Experimentally, MgGeN2 (Pna21) has a band gap of 4.28 eV (film, optical transmittance). wurtzite-derived magnesium germanium nitride was studied in hybrid DFT (HSE06), where its calculated E_gap equals 4.2 eV.
rhombohedral As8S3 (space group R-3m) was studied in r2SCAN+D4, where its calculated E_gap equals 0.0 eV.
tetragonal Ti4Rh3 (space group I4/mmm) was studied in r2SCAN-L, where its calculated E_gap equals 0.0 eV.
Within an optimally tuned hybrid with spin-orbit coupling, monoclinic BeSnAsP (space group Cc) is found to have a calculated E_gap of 1.4 eV.